Calculated properties

When AlCu [P6_3/mmc, #194] is calculated with r²SCAN, the compression modulus is 127 GPa.
We ran PBE+D3(BJ) on Janus SnSSe [P3m1] (+2% biaxial strain in the (0001) plane) and found that its min. optical phonon freq. at Γ (imag. as negative) is 142.1 cm⁻¹.
When Sc2AlN3 [P-3m1, #164] (biaxially strained by +1% in the (10-10) plane) is calculated with GGA-PBEsol, the calculated band gap is 0.31 eV.
When Ca4Se3O [Pm-3m, #221] is calculated with GGA-PBEsol, the directionally averaged hole effective mass (harmonic mean) is 0.561 mₑ, the Hill shear modulus is 39.03 GPa, the Hill-averaged Young's modulus is 95.47 GPa, the highest Gamma-point phonon wavenumber of the calculated cell is 256.1 cm⁻¹, the Poisson's ratio νH in the Hill approximation is 0.223 and the aggregate compressional wave velocity VP is 5.414 km s⁻¹.
We ran GGA-PBEsol on CsRb3Pd2C4 [Cm, #8] and found that its mean separation ⟨d⟩ between rubidium and its 12 closest neighbors is 3.517 Å and its mean separation ⟨d⟩ between cesium and its 12 closest neighbors is 3.559 Å.
We ran GGA-PBEsol on alpha-NaFeO2-type potassium bismuth sulfide and found that its calculated min. direct gap is 1.712 eV. As measured, KBiS2 (alloy, Fm-3m) has a band gap of 1.23 eV (diffuse reflectance).
When φ-AgIn2 is calculated with GGA-PBEsol, the cell volume per atom is 21.8 Å^3/atom. When AgIn2 (I4/mcm) is measured, the volume is 22.17 Å³/atom (diffraction).
We ran GGA-PBEsol on defect chalcopyrite cadmium thioaluminate (remark: doubtful) and found that its directionally averaged hole effective mass (harmonic mean) is 2.006 mₑ.
We ran r²SCAN on B2 YAu [Pm-3m] and found that its cell volume per atom is 23.0 Å^3/atom. In experiments on YAu (Pm-3m), the volume is 22.54 Å³/atom (diffraction).
When ZrTi2C3 [I4/mmm, #139] is calculated with GGA-PBE, the near-Fermi-level density of states (DOS, window half-width ≈ 0.2 eV) is 0.139 states/eV per atom.
We ran GGA-PBEsol on rhombohedral aluminum carbide and found that its a-axis length is 3.338 Å, its c-axis length is 24.99 Å, its density is 2.974 g/cm^3, its mean nearest-neighbour distance is 1.967 Å, its minimum first-shell distance around Al is 1.921 Å and its longest Al–neighbour distance in the first coordination sphere is 2.169 Å. When it is measured, a = 3.33, c = 24.98 Å (D7_1 type) and the density is 2.99 g/cm³ (specific gravity).
We ran LDA on B2 AuZn [Pm-3m] and found that its near-Fermi-level density of states (DOS, window half-width ≈ 0.2 eV) is 0.228 states/eV per atom.
When rocksalt sodium fluoride ((001)-plane biaxial strain: +1%, cell clamped out of plane) is calculated with HSE06@PBE, the calculated min. direct gap is 8.318 eV. Experimentally, unstrained NaF (Fm-3m) has a band gap of 11.5 eV (approximate).
When theta-tantalum nitride [P-6m2, #187] (under an applied pressure of 3 GPa) is calculated with PET-MAD-S 1.6 (machine-learned potential), the cell volume per atom is 10.6 Å^3/atom. Experimentally, TaN (P-6m2) at ambient pressure has a volume of 10.78 Å³/atom (diffraction).
When AlIrAgCu [P3m1, #156] (in the RuIrAgCu lattice) is calculated with optB88-vdW, the near-Fermi-level density of states (DOS, window half-width ≈ 0.2 eV) is 0.440 states/eV per atom and the average band velocity magnitude at EF is 6.181 10⁵ m/s.
When ZrRuSi [F-43m, #216] is calculated with GGA-PBEsol, the density is 6.779 g/cm^3, the mean nearest-neighbour distance is 2.598 Å, the a-axis length is 6.000 Å and the mean distance between the zirconium site and the 4 closest atoms is 2.598 Å.
When TaWMoRu [F-43m] is calculated with LDA, the calculated band gap is 0.00 eV.
When magnesium telluride [Cmc2_1, #36] is calculated with GGA-PBE, the calculated band gap is 2.39 eV. Experimentally, MgTe (phase not stated) has a band gap of 3.49 eV.
When TaAl [P-3m1, #164] is calculated with SevenNet-l3i5 (machine-learned potential) (remark: without LO-TO splitting), the maximum zone-center phonon frequency (no LO-TO splitting) is 394 cm⁻¹.
When Cd2STe [R-3m] is calculated with r²SCAN, the near-Fermi-level density of states (DOS, window half-width ≈ 0.2 eV) is 0.198 states/eV per atom and the average band velocity magnitude at EF is 4.472 10⁵ m/s.
When InAlO3 [R3m, #160] ((0001)-plane biaxial strain: +2.4%, cell clamped out of plane) is calculated with GGA-PBE (remark: doubtful), the directionally averaged hole effective mass (harmonic mean) is 1.749 mₑ.
We ran GGA-PBEsol on cubic cadmium telluride and found that its Δn (ne − no) is 0.000.
We ran PET-MAD-S 1.6 (machine-learned potential) on rutile-type silica (under an applied pressure of 2.5 GPa) and found that its cell volume per atom is 7.7 Å^3/atom. In experiments on SiO2 (P42/mnm) at ambient pressure, the volume is 7.75 Å³/atom (diffraction).
We ran GGA-PBEsol on ScGaAl2N4 [I-4] and found that its directionally averaged long-wavelength refractive index is 2.388 and its Δn (ne − no) is -0.017.